Computed values

| formula | space group | case | functional | remark | result | observed |
|---|---|---|---|---|---|---|
| MnPSe₃ (manganese selenophosphate) | R-3, no. 148 | - | MS2 | - | calculated least direct gap 1.59 eV | optical gap = 2.27 eV (at an unstated temperature, by optical absorption) |
| cadmium silicon diphosphide chalcopyrite | - | - | LAK | without LO-TO splitting | highest zone-center phonon 474 cm-1 | - |
| Mn5Si3-type Zr₅Si₃ | P6₃/mcm, no. 193 | - | MS2 | - | volume 19.1 Å³/atom | volume = 18.71 Å³/atom (diffraction) |
| rock-salt vanadium(III) nitride | Fm-3m, no. 225 | at the r²SCAN equilibrium geometry | RPA | - | formation energy -0.99 eV/atom | formation enthalpy = -52 kcal/mol (298 K) |
| RbTi2(PO4)3 | R-3c | - | DFT-PBE | - | formation energy -2.55 eV/atom | - |
| beta-trigermanium tetranitride | P6₃/m, no. 176 | - | DFT-PBE | - | lattice constant a 8.125 Å; lattice constant c 3.113 Å | a = 8.032, c = 3.078 Å (β) |
| post-perovskite CaPtO₃ | - | - | LAK | - | calculated least direct gap 1.88 eV | - |
| tolbachite (copper dichloride) | C2/m, no. 12 | - | revPBE | - | spin moment of Cu 0.48 μB | ordered moment = 0.5 μB (for Cu, at 2 K, by neutron diffraction, on a powder) |
| dilithium tungstate-I | - | - | rVV10 | - | formation energy -2.43 eV/atom | formation enthalpy = -1603.7 kJ/mol (hexagonal, 298 K) |
| B2 iron monoaluminide | - | - | PET-OMat, Reuss's bound at 300 K, on a structure that the potential relaxed and DFT didn't | - | bulk modulus 160 GPa | bulk modulus = 152 GPa |
| wulfenite (lead molybdenum oxide) | I4₁/a, no. 88 | - | DFT-PBEsol | - | lattice constant a 5.428 Å; lattice constant c 11.986 Å | a = 5.41, c = 12.08 Å |
| orthorhombic YFO | Pnma, no. 62 | - | HSE06+D3 | - | volume 11.0 Å³/atom | volume = 11.19 Å³/atom (diffraction) |
| Re2P | Pnma | - | DFT-PBEsol | - | lattice constant a 5.529 Å; lattice constant b 2.925 Å; lattice constant c 10.005 Å | a = 5.54, b = 2.939, c = 10.04 Å (diffraction, on the paper's own axes) |
| Dy-211 (BaDy₂CuO₅) | - | - | PBE+D3 | of the electrons alone, at long wavelengths | refractive index 2.56; birefringence 0.525 | - |
| orthoferrite TbFeO₃ | - | - | r²SCANh | 4f levels left out | calculated band gap 3.05 eV | - |
| antifluorite K2Se | Fm-3m | - | revPBE | - | lattice constant a 7.886 Å | a = 7.692 Å (antifluorite) |
| vacancy-ordered double perovskite Cs2SnBr6 | Fm-3m | - | DFT-PBE | - | volume 39.6 Å³/atom | - |
| calcium ferrite-type strontium indium oxide | - | - | PBE0 | - | calculated band gap 4.22 eV | band gap = 3.6 eV (tunnel structure) |
| Pb₃Bi(PO₄)₃ | Cc, no. 9 | at the r²SCAN equilibrium geometry | CAM-B3LYP | - | calculated band gap 8.08 eV | - |
| 3R-copper aluminum dioxide | - | - | r²SCAN0 | of the electrons alone, at long wavelengths | refractive index 2.09; birefringence 0.268 | - |
| Nb3Au | Pm-3n | - | DFT (r2SCAN) | - | lattice constant a 5.218 Å | a = 5.215 Å (diffraction) |
| molybdite (molybdic anhydride) | - | - | PBE0 | it relaxed far from the starting structure | volume 14.6 Å³/atom | volume = 12.68 Å³/atom (diffraction) |
| Co2FeGa | Fm-3m | - | MS2 | - | magnetic moment 1.25 μB/atom | saturation moment per atom = 1.26 μB |
| rock-salt stannous telluride | Fm-3m, no. 225 | - | DFT-PBE | - | calculated least direct gap 0.05 eV | band gap = 0.3 eV (NaCl type) |